crystal, space group, case, method, result, experimental value
tetradymite-type Sb2SeTe2, -, "ε_[11-20] = +2.25%, uniaxial", rev-vdW-DF2, mean atomic volume 31.0 Å³/atom, "unstrained Sb2SeTe2 (R-3m): volume = 30.32 Å³/atom (302 K, diffraction)"
La3GdPt4Bi4, P-43m, -, GGA-PBE, magnetic moment per atom 0.58 μ_B/atom, -